Calculated properties

SrPbHfTiO6 [Pmm2, No. 25] was studied in SevenNet-l3i5 (machine-learned potential), where its Voigt–Reuss–Hill shear modulus equals 51.04 GPa, its Young's modulus (Voigt–Reuss–Hill average) equals 134.3 GPa and its maximum zone-centre phonon frequency ω_max of the modelled cell equals 757.3 cm^-1.

Within SevenNet-0+D3(BJ) (machine-learned potential), HfGeZrTiO8 [I-4, No. 82] is found to have a Voigt–Reuss–Hill shear modulus of 54.52 GPa, a Young's modulus (Voigt–Reuss–Hill average) of 150.6 GPa, an elastic tensor component C11 of 353.1 GPa, an elastic tensor component C12 of 176.7 GPa, an elastic tensor component C13 of 133.2 GPa and an elastic tensor component C33 of 317.7 GPa.

Within MACE-MPA-0 (machine-learned potential), Ga4AlAs5 [Imm2] is found to have a Voigt–Reuss–Hill shear modulus of 33.74 GPa, a Young's modulus (Voigt–Reuss–Hill average) of 86.92 GPa, a maximum zone-centre phonon frequency ω_max of the modelled cell of 332.2 cm^-1, a Poisson's ratio (Hill) of 0.288, a Vickers hardness HV from an empirical formula of 5.095 GPa and a longitudinal wave velocity of the polycrystalline aggregate of 4.864 km/s.

Within PET-OMAD-S (machine-learned potential), GaAl2As2Sb [Cm, No. 8] is found to have a Voigt–Reuss–Hill shear modulus of 34.34 GPa, a Young's modulus (Voigt–Reuss–Hill average) of 86.35 GPa, a Poisson's ratio (Hill) of 0.258, a Vickers hardness HV from an empirical formula of 5.185 GPa, a longitudinal wave velocity of the polycrystalline aggregate of 4.877 km/s and a transverse elastic wave velocity in the polycrystal of 2.787 km/s.

TiMnZnPb [Pmm2, No. 25] was studied in PET-OMat-S (machine-learned potential), where its Voigt–Reuss–Hill shear modulus equals 25.82 GPa, its Young's modulus (Voigt–Reuss–Hill average) equals 68.73 GPa, its Poisson's ratio (Hill) equals 0.331, its longitudinal wave velocity of the polycrystalline aggregate equals 3.425 km/s, its transverse elastic wave velocity in the polycrystal equals 1.721 km/s and its θD from elastic constants equals 219.8 K.

Within PET-OMat-S+D3(BJ) (machine-learned potential), ordered GaTe0.5S0.5 [P-6m2, No. 187] is found to have a Voigt–Reuss–Hill shear modulus of 20.14 GPa, a Young's modulus (Voigt–Reuss–Hill average) of 48.42 GPa, an elastic tensor component C11 of 82.46 GPa, an elastic tensor component C12 of 20.62 GPa, an elastic tensor component C13 of 4.49 GPa and an elastic tensor component C33 of 40.24 GPa.

Within EAM (force field), Fe4Pt4NiPd3 [P1, No. 1] is found to have a Voigt–Reuss–Hill shear modulus of 59.93 GPa, a Young's modulus (Voigt–Reuss–Hill average) of 164.2 GPa, a maximum zone-centre phonon frequency ω_max of the modelled cell of 245.6 cm^-1, an excess enthalpy over a mechanical mixture of Cm FePtNi and Cm FePtPd of 21.50 meV per atom, a Poisson's ratio (Hill) of 0.370 and a longitudinal wave velocity of the polycrystalline aggregate of 4.489 km/s.

Within PET-OMat-S (machine-learned potential), ordered InP0.6As0.4 [R3m, No. 160] is found to have a Voigt–Reuss–Hill shear modulus of 29.02 GPa, a Young's modulus (Voigt–Reuss–Hill average) of 73.67 GPa, an elastic tensor component C11 of 97.89 GPa, an elastic tensor component C12 of 33.88 GPa, an elastic tensor component C13 of 27.58 GPa and an elastic tensor component C33 of 105.3 GPa.

La4Sc3InO12 [P-1, No. 2] was studied in MACE-MPA-0+D3(BJ) (machine-learned potential), where its Voigt–Reuss–Hill shear modulus equals 75.54 GPa, its Young's modulus (Voigt–Reuss–Hill average) equals 195.7 GPa, its maximum zone-centre phonon frequency ω_max of the modelled cell equals 630.2 cm^-1 and its excess enthalpy over a mechanical mixture of Pnma LaInO3 and Pnma LaScO3 equals 0.863 meV per atom.

ordered Ga0.75Al0.25As0.5P0.25Sb0.25 [Pm, No. 6] was studied in DFT-PBEsol, where its Voigt–Reuss–Hill shear modulus equals 40.50 GPa, its Young's modulus (Voigt–Reuss–Hill average) equals 101.4 GPa, its maximum zone-centre phonon frequency ω_max of the modelled cell equals 397.1 cm^-1 and its excess enthalpy over a mechanical mixture of Pmm2 Ga3AlAs3Sb and Pmm2 Ga3AlP3Sb equals 5.413 meV per atom.

Ti2FeCo [P4/mmm] was studied in SevenNet-l3i5 (machine-learned potential), where its Voigt–Reuss–Hill shear modulus equals 42.23 GPa, its Young's modulus (Voigt–Reuss–Hill average) equals 117.4 GPa, its elastic tensor component C11 equals 228.7 GPa, its elastic tensor component C12 equals 154.8 GPa, its elastic tensor component C13 equals 143.9 GPa and its elastic tensor component C33 equals 264.1 GPa.

ordered Ga0.8Al0.2N [I-4, No. 82] was studied in PET-MAD-S 1.6 (machine-learned potential), where its Voigt–Reuss–Hill shear modulus equals 115.3 GPa, its Young's modulus (Voigt–Reuss–Hill average) equals 288.6 GPa, its elastic tensor component C11 equals 317.9 GPa, its elastic tensor component C12 equals 112.4 GPa, its elastic tensor component C13 equals 148.8 GPa and its elastic tensor component C33 equals 282.8 GPa.

Within DFT-PBE, ordered Zr0.25Hf0.75O2 [C222, No. 21] is found to have a Voigt–Reuss–Hill shear modulus of 46.97 GPa, a Young's modulus (Voigt–Reuss–Hill average) of 129.7 GPa, a maximum zone-centre phonon frequency ω_max of the modelled cell of 783.3 cm^-1, a Poisson's ratio (Hill) of 0.381, a longitudinal wave velocity of the polycrystalline aggregate of 5.775 km/s and a transverse elastic wave velocity in the polycrystal of 2.532 km/s.

Within PET-MAD-S 1.6+D3(BJ) (machine-learned potential), chalcopyrite CdSiAs2 is found to have a Voigt–Reuss–Hill shear modulus of 34.22 GPa, a Young's modulus (Voigt–Reuss–Hill average) of 87.71 GPa, an elastic tensor component C11 of 102.3 GPa, an elastic tensor component C12 of 51.32 GPa, an elastic tensor component C13 of 52.92 GPa and an elastic tensor component C33 of 85.24 GPa.

Within MACE-MPA-0 (machine-learned potential), TaNb2C3 [Immm, No. 71] is found to have a Voigt–Reuss–Hill shear modulus of 193.4 GPa, a Young's modulus (Voigt–Reuss–Hill average) of 490.2 GPa, a Poisson's ratio (Hill) of 0.268, a longitudinal wave velocity of the polycrystalline aggregate of 7.877 km/s, a transverse elastic wave velocity in the polycrystal of 4.438 km/s and a θD from elastic constants of 654.0 K.

Within MACE-MPA-0 (machine-learned potential), cubic TaC is found to have a Voigt–Reuss–Hill shear modulus of 213.8 GPa, a Young's modulus (Voigt–Reuss–Hill average) of 541.2 GPa, an elastic tensor component C11 of 746.0 GPa, an elastic tensor component C12 of 204.4 GPa, an elastic tensor component C44 of 182.5 GPa and a Poisson's ratio (Hill) of 0.266. Experiment gives it a shear modulus of 216 GPa (room-temperature experiment of Brown et al. 1966), a Young's modulus of 538 GPa (preferred value), a C11 of 595 GPa (B1, single crystal, ultrasonics), a C12 of 150 GPa (B1, single crystal, neutron data), a C44 of 153 GPa (B1, single crystal, ultrasonics) and a Poisson's ratio of 0.24 (face centered cubic).

InGaScAl3N6 [Cm, No. 8] was studied in PET-OMat-S (machine-learned potential), where its Voigt–Reuss–Hill shear modulus equals 81.40 GPa, its Young's modulus (Voigt–Reuss–Hill average) equals 209.0 GPa, its maximum zone-centre phonon frequency ω_max of the modelled cell equals 732.9 cm^-1, its Poisson's ratio (Hill) equals 0.284, its longitudinal wave velocity of the polycrystalline aggregate equals 7.775 km/s and its transverse elastic wave velocity in the polycrystal equals 4.272 km/s.

fcc Sr was studied in DFT-PBE (remark: doubtful: differences from other cells or methods may come from unequal k-meshes, smearings or other settings), where its Voigt–Reuss–Hill shear modulus equals 6.11 GPa, its Young's modulus (Voigt–Reuss–Hill average) equals 15.66 GPa, its elastic tensor component C11 equals 15.38 GPa, its elastic tensor component C12 equals 10.30 GPa and its elastic tensor component C44 equals 10.83 GPa. Measurements on Sr (Fm-3m) find a shear modulus of 6.03 GPa (α (A1), 298 K), a Young's modulus of 15.7 GPa (fcc, 300 K, annealed), a C11 of 14.7 GPa (single crystal, 298 K), a C12 of 9.9 GPa (single crystal, 298 K) and a C44 of 9.9 GPa (from measured phonon spectra).

NbW7C8 [Fm-3m, No. 225] was studied in PET-OMat-S (machine-learned potential), where its Voigt–Reuss–Hill shear modulus equals 181.3 GPa, its Young's modulus (Voigt–Reuss–Hill average) equals 468.9 GPa, its elastic tensor component C11 equals 728.3 GPa, its elastic tensor component C12 equals 203.0 GPa, its elastic tensor component C44 equals 140.9 GPa and its maximum zone-centre phonon frequency ω_max of the modelled cell equals 714.6 cm^-1.

ordered Rb0.5K0.5Sn4P3O12 [R3, No. 146] was studied in MACE-MPA-0 (machine-learned potential), where its Voigt–Reuss–Hill shear modulus equals 13.51 GPa, its Young's modulus (Voigt–Reuss–Hill average) equals 31.17 GPa, its maximum zone-centre phonon frequency ω_max of the modelled cell equals 963.0 cm^-1, its excess enthalpy over a mechanical mixture of R3c KSn4P3O12 and R3c RbSn4P3O12 equals 0.554 meV per atom, its Poisson's ratio (Hill) equals 0.154 and its longitudinal wave velocity of the polycrystalline aggregate equals 3.012 km/s.

SnSi5 [Imm2] was studied in DFT-PBEsol, where its Voigt–Reuss–Hill shear modulus equals 51.91 GPa, its Young's modulus (Voigt–Reuss–Hill average) equals 128.5 GPa, its Poisson's ratio (Hill) equals 0.238, its Vickers hardness HV from an empirical formula equals 7.838 GPa and its longitudinal wave velocity of the polycrystalline aggregate equals 6.823 km/s.

Within DFT-PBEsol, SrCa [Pm-3m] is found to have a Voigt–Reuss–Hill shear modulus of 6.27 GPa, a Young's modulus (Voigt–Reuss–Hill average) of 16.45 GPa, an elastic tensor component C11 of 16.27 GPa, an elastic tensor component C12 of 13.73 GPa and an elastic tensor component C44 of 15.34 GPa.

Within PET-MAD-S 1.6 (machine-learned potential), MgZn3Si4N8 [P1] is found to have a Voigt–Reuss–Hill shear modulus of 119.2 GPa, a Young's modulus (Voigt–Reuss–Hill average) of 296.8 GPa, a maximum zone-centre phonon frequency ω_max of the modelled cell of 933.3 cm^-1, an excess enthalpy over a mechanical mixture of Pna21 ZnSiN2 and Pna21 MgSiN2 of -1.357 meV per atom, a Poisson's ratio (Hill) of 0.244 and a longitudinal wave velocity of the polycrystalline aggregate of 8.895 km/s.

Hg2ZnTe3 [Imm2] was studied in DFT-PBE, where its Voigt–Reuss–Hill shear modulus equals 15.62 GPa, its Young's modulus (Voigt–Reuss–Hill average) equals 41.15 GPa, its Poisson's ratio (Hill) equals 0.317, its longitudinal wave velocity of the polycrystalline aggregate equals 2.904 km/s, its transverse elastic wave velocity in the polycrystal equals 1.503 km/s and its θD from elastic constants equals 154.6 K.